DFT-PBE predicts that Si7Ge4Sn3 (space group Cm) (+1.2% biaxial strain in the (010) plane) has a lattice constant a of 18.11 Å, a lattice constant b of 4.073 Å, a lattice constant c of 10.16 Å, a density of 4.040 g/cm³, a mean distance to the nearest neighbour of 2.465 Å and a shortest distance from Sn to its first shell of neighbours of 2.584 Å.

DFT-PBE gives layered LiCoO2 (space group R-3m) a lattice constant a of 2.848 Å, a lattice constant c of 14.01 Å, a density of 4.955 g/cm³, a mean distance to the nearest neighbour of 1.977 Å, a shortest distance from Li to its first shell of neighbours of 2.107 Å and a longest distance from Li to its first shell of neighbours of 2.107 Å. In experiments on LiCoO2 (R-3m), a = 2.82, c = 14.06 Å (layered) and the density is 5.1 g/cm³ (layered, theoretical density).

DFT-PBE predicts that IrCo2 (space group P3m1) (at p = 1.5 GPa) has a lattice constant a of 2.639 Å, a lattice constant c of 12.26 Å, a density of 13.93 g/cm³, a mean distance to the nearest neighbour of 2.522 Å, a shortest distance from Ir to its first shell of neighbours of 2.583 Å and a longest distance from Ir to its first shell of neighbours of 2.639 Å.

DFT-PBE gives ZrNb3Mo2N6 (space group P3m1) a lattice constant a of 2.936 Å, a lattice constant c of 17.45 Å, a density of 8.230 g/cm³, a mean distance to the nearest neighbour of 2.214 Å, a shortest distance from Nb to its first shell of neighbours of 2.204 Å and a longest distance from Nb to its first shell of neighbours of 2.254 Å.

DFT-PBEsol gives ScVSiGe (space group Pmc2_1) a lattice constant a of 3.694 Å, a lattice constant b of 5.066 Å, a lattice constant c of 6.667 Å, a density of 5.232 g/cm³, a mean distance to the nearest neighbour of 2.518 Å and a shortest distance from Sc to its first shell of neighbours of 2.580 Å.

DFT-PBEsol predicts that sarcopside-type Ni3P2O8 (space group P2_1/c) (at p = 9 GPa) has a lattice constant a of 5.615 Å, a lattice constant b of 4.580 Å, a lattice constant c of 9.825 Å, a density of 4.816 g/cm³, a mean distance to the nearest neighbour of 1.644 Å and a shortest distance from P to its first shell of neighbours of 1.525 Å. Experimentally, Ni3P2O8 (P21/c) has a = 5.831, b = 4.698, c = 10.11 Å (powder X-ray Rietveld refinement, on the paper's own axes).

DFT-PBEsol predicts that HfTiO4 (space group C2/m) (uniaxial strain ε = -3% along [010]) has a lattice constant a of 11.05 Å, a lattice constant b of 3.800 Å, a lattice constant c of 7.710 Å, a density of 6.394 g/cm³, a mean distance to the nearest neighbour of 1.944 Å and a shortest distance from Ti to its first shell of neighbours of 1.899 Å. When unstrained HfTiO4 (Pbcn) is measured, the density is 7.21 g/cm³.

DFT-PBEsol predicts that AgLi3H8N4 (space group I-4) has a lattice constant a of 4.875 Å, a lattice constant c of 11.10 Å, a density of 2.427 g/cm³, a mean distance to the nearest neighbour of 1.309 Å, a shortest distance from Ag to its first shell of neighbours of 2.393 Å and a longest distance from Ag to its first shell of neighbours of 2.727 Å.

DFT-PBE predicts that RbAsF6 (space group R-3) (uniaxial strain ε = -0.8% along [0001]) has a lattice constant a of 5.676 Å, a density of 3.175 g/cm³, a mean distance to the nearest neighbour of 1.926 Å, a shortest distance from Rb to its first shell of neighbours of 2.975 Å and a longest distance from Rb to its first shell of neighbours of 2.975 Å.

DFT-PBE predicts that Ti2NbAl5 (space group Pmm2) (-1% (100) biaxial strain) has a lattice constant a of 3.946 Å, a lattice constant b of 3.998 Å, a lattice constant c of 8.105 Å, a density of 4.202 g/cm³, a mean distance to the nearest neighbour of 2.756 Å and a shortest distance from Al to its first shell of neighbours of 2.722 Å.

DFT (LDA) gives CoNiSi4 (space group C2/m) (+2% (001) biaxial strain) a lattice constant a of 12.70 Å, a lattice constant b of 3.825 Å, a lattice constant c of 6.403 Å, a density of 5.009 g/cm³, a mean distance to the nearest neighbour of 2.294 Å and a shortest distance from Co to its first shell of neighbours of 2.273 Å.

DFT-PBEsol predicts that ScTiBiAlO6 (space group R3) (+1.6% biaxial strain in the (0001) plane) has a lattice constant a of 5.478 Å, a lattice constant c of 13.31 Å, a density of 6.117 g/cm³, a mean distance to the nearest neighbour of 1.996 Å, a shortest distance from Bi to its first shell of neighbours of 2.290 Å and a longest distance from Bi to its first shell of neighbours of 2.290 Å.

DFT-PBE predicts that Li2BiVO6 (space group P4/m) (at p = 6 GPa) has a lattice constant a of 5.298 Å, a lattice constant c of 3.938 Å, a density of 5.556 g/cm³, a mean distance to the nearest neighbour of 1.985 Å and a mean distance from the V site to its 6 nearest neighbours of 1.893 Å.

DFT-PBEsol predicts that GaAlO3 (space group R3c) has a lattice constant a of 4.890 Å, a lattice constant c of 13.20 Å, a density of 5.273 g/cm³ and a mean distance to the nearest neighbour of 1.885 Å.

DFT-PBEsol predicts that tetragonal MoB (uniaxial strain ε = +1% along [110]) has a lattice constant a of 3.118 Å, a lattice constant c of 16.85 Å, a density of 8.661 g/cm³, a mean distance to the nearest neighbour of 2.084 Å, a shortest distance from Mo to its first shell of neighbours of 2.300 Å and a longest distance from Mo to its first shell of neighbours of 2.486 Å. When unstrained MoB (Bg, I41/amd) is measured, a = 3.12, c = 17 Å. When unstrained MoB (α, I41/amd) is measured, the density is 8.65 g/cm³.

DFT (r2SCAN) predicts that Ru11Pt (space group Pmm2) has a lattice constant a of 2.709 Å, a lattice constant b of 12.86 Å, a lattice constant c of 4.696 Å, a density of 13.27 g/cm³, a mean distance to the nearest neighbour of 2.625 Å and a shortest distance from Pt to its first shell of neighbours of 2.689 Å.

PBE+U gives NaNi5O6 (space group C2/m) a lattice constant a of 5.213 Å, a lattice constant b of 9.023 Å, a lattice constant c of 5.200 Å and a β of the conventional cell of 109.6 °.

r2SCAN+D3(BJ) gives Sn5S3Se7 (space group P3m1) (+3% (0001) biaxial strain) a lattice constant a of 3.890 Å, a lattice constant c of 29.81 Å, a density of 5.282 g/cm³, a mean distance to the nearest neighbour of 2.694 Å, a shortest distance from S to its first shell of neighbours of 2.640 Å and a longest distance from S to its first shell of neighbours of 2.642 Å.

DFT-PBEsol gives HfPb5C3Ge3 (space group P3m1) (at p = 4 GPa) a lattice constant a of 3.485 Å, a lattice constant c of 23.96 Å, a density of 9.675 g/cm³, a mean distance to the nearest neighbour of 2.436 Å, a shortest distance from Pb to its first shell of neighbours of 2.196 Å and a longest distance from Pb to its first shell of neighbours of 2.952 Å.

DFT (LDA) gives Nb2W2Mo (space group C2/m) a lattice constant a of 13.06 Å, a lattice constant b of 4.488 Å, a lattice constant c of 2.753 Å, a density of 13.50 g/cm³, a mean distance to the nearest neighbour of 2.701 Å and a β of the conventional cell of 97.94 °.

PBE+D3(BJ) gives trigonal SbI3 (+1% (0001) biaxial strain) a lattice constant a of 7.461 Å, a lattice constant c of 20.34 Å, a density of 5.105 g/cm³, a mean distance to the nearest neighbour of 3.019 Å, a shortest distance from Sb to its first shell of neighbours of 3.019 Å and a longest distance from Sb to its first shell of neighbours of 3.057 Å. Measurements on unstrained SbI3 (BiI3 type, R-3) find a = 7.48 Å. Measurements on unstrained SbI3 (R-3) find a density of 4.92 g/cm³ (290 K).

DFT-PBEsol gives ScInAl2O6 (space group P-3m1) (uniaxial strain ε = -2% along [11-20]) a lattice constant a of 3.241 Å, a lattice constant c of 11.76 Å, a density of 4.872 g/cm³, a mean distance to the nearest neighbour of 1.921 Å, a shortest distance from Al to its first shell of neighbours of 1.855 Å and a longest distance from Al to its first shell of neighbours of 1.893 Å.

PBE+U predicts that BaPrMn2O6 (space group P4/mmm) has a lattice constant a of 3.943 Å and a lattice constant c of 7.885 Å. In the lab, it shows a = 3.904, c = 7.754 Å (295 K, powder X-ray diffraction).

DFT-PBEsol predicts that Mn3Sn (space group P6_3/mmc) (FM state) has a lattice constant a of 5.368 Å, a lattice constant c of 4.246 Å, a density of 8.886 g/cm³ and a mean distance to the nearest neighbour of 2.495 Å.